crystal & space group & system & functional & remark & total magnetic moment per atom [μB/atom] & measured \\
\hline
cerium lanthanum cobalt silicide CeLaCo2Si2 & P4mm, #99 & under biaxial strain of +0.5% in the (001) plane & DFT (PBE) & - & 0.24 & - \\
FeCo2 intermetallic & I4/mmm, #139 & - & DFT (PBEsol) & - & 1.92 & - \\
HfVO4 & P-4m2 & - & vdW-DF & - & 0.17 & - \\
rubidium vanadium oxide RbV4O10 & C2/m, #12 & - & r2SCAN meta-GGA & - & 0.07 & - \\
GdFe4Ga2 & Pnnm & - & PBE+U & - & 0.06 & - \\
gadolinium osmium palladium boride GdOs2Pd2B4 & P42, #77 & - & PBE+U & - & 0.79 & - \\
cobalt iron indium germanide Co4Fe2InGe & P4/nmm, #129 & - & DFT (PBE) & - & 1.36 & - \\
barium lutetium nickel oxide BaLuNi2O5 & P4/mmm, #123 & - & r2SCAN meta-GGA & - & 0.33 & - \\
layered Li2MnO3 & C2/m, #12 & - & LDA+U & - & 0.00 & - \\
WVO4 & Pmn21 & -1.5% biaxial strain in the (010) plane & DFT (PBE) & - & 0.28 & - \\
manganese bismuth phosphide Mn2BiP2 & P63/mmc, #194 & - & DFT-LDA & - & 0.85 & - \\
CuAl2O4 (copper aluminate) & Fd-3m, #227 & constrained to the CuCr2O4 lattice & DFT (PBEsol) & - & 0.14 & - \\
manganese cobalt sulfide MnCoS & F-43m, #216 & - & revTPSS & - & 1.33 & - \\
strontium ruthenium niobium oxide Sr2RuNbO6 & I4/m, #87 & under biaxial strain of +1.6% in the (001) plane & r2SCAN meta-GGA & - & 0.10 & - \\
K2ReBr6 (potassium hexabromorhenate) & Fm-3m, #225 & constrained to the K2ReCl6 lattice & r2SCAN meta-GGA & - & 0.33 & - \\
α-chromium(III) oxide & - & shear strain of +1.2% between the [11-20] and [1-100] directions & RPBE & - & 0.00 & - \\
D022 VPt3 & I4/mmm & - & r2SCAN meta-GGA & - & 0.26 & saturation moment per atom 0.025 μB (4.2 K, high-field magnetization to 150 kOe) \\
IrAg3N & Pm-3m & - & r2SCAN meta-GGA & doubtful & 0.14 & - \\
lithium silver manganese fluoride LiAgMnF6 & P-3, #147 & - & r2SCAN meta-GGA & - & 0.33 & - \\
Li2Cr3TeO8 & R-3m, #166 & - & DFT (PBE) & - & 0.57 & - \\
lithium rhenium oxide Li4ReO4 & I4/m, #87 & - & DFT (PBE) & - & 0.02 & - \\
Co3PtSiGe & Pm & on the lattice of Co3NiSiGe & r2SCAN meta-GGA & - & 0.38 & - \\
CoCu3 intermetallic & Cmmm, #65 & - & DFT (PBE) & - & 0.32 & - \\
Ca2FeSbO6 & P21/m & - & r2SCAN+rVV10 & not the ground state & 0.50 & - \\
cobalt zinc vanadium oxide CoZn3V8O16 & P1, #1 & - & r2SCAN meta-GGA & - & 0.46 & - \\
Ir3Co7 intermetallic & P3m1, #156 & - & r2SCAN meta-GGA & - & 1.38 & - \\
NbWCo4 & F-43m & -0.75% uniaxial strain along [110] & DFT (PBEsol) & - & 0.12 & - \\
cesium sodium cobalt fluoride Cs2NaCoF6 & Fm-3m, #225 & - & DFT (PBE) & - & 0.40 & - \\
vanadium thallium oxide V3TlO7 & P21/m, #11 & - & r2SCAN meta-GGA & - & 0.18 & - \\
silver manganese titanium oxide AgMnTiO4 & Pnma, #62 & - & r2SCAN meta-GGA & - & 0.57 & - \\
V3Mn3Sn2 & Pm & +2% uniaxial strain along [010] & DFT (PBEsol) & doubtful & 0.50 & - \\
SnFeGe & Ima2 & spins ferromagnetic & DFT (PBE) & - & 0.42 & - \\